Co3Cd2 (space group P4/mmm, no. 123) by SevenNet-0 (machine-learned potential) (remark: doubtful: it relaxed to a cell whose proportions differ from the given one's by over 8%) -> shear modulus (VRH average) 44.77 GPa, VRH-averaged elastic modulus E 118.8 GPa, elastic tensor component C11 197.8 GPa, elastic tensor component C12 80.80 GPa, elastic tensor component C13 91.54 GPa, elastic tensor component C33 127.3 GPa
BaPtZn3 (space group Pm-3m, no. 221) by r2SCAN -> K_0 71 GPa
Cu2Mn2TeO6 (space group C2/m, no. 12) by HSE06 (remark: not the ground state) -> maximum atom-resolved spin moment 3.500 μB
LaSH (space group P-6m2, no. 187), under 6 GPa pressure by r2SCAN -> hole eff. mass (directional harmonic avg.) 0.441 m_e
ZnTeSe4 (space group P2/c) by PET-OMAD-S (machine-learned potential) -> shear modulus (VRH average) 7.81 GPa, VRH-averaged elastic modulus E 21.04 GPa, ν_VRH 0.347, polycrystalline longitudinal sound velocity 2.517 km/s, shear sound speed (polycrystalline) 1.218 km/s, Debye temperature from elastic constants 136.2 K
MoW2Se4Te2 (space group P3m1, no. 156) by r2SCAN+rVV10 -> crystal density 8.325 g/cm^3, mean distance to the closest neighbouring atom 2.595 Å, a-axis lattice constant 3.371 Å, cell length c 20.97 Å, average distance from the Mo site to its 6 nearest neighbors 2.693 Å
RhCoNi2Cu2 (space group Cm) by HSE06 -> theoretical E_g 0.0 eV
omega-titanium by LDA -> atomic volume 16 Å3/atom; vs expt.: Ti (P63/mmc): volume = 17.64 Å³/atom (diffraction)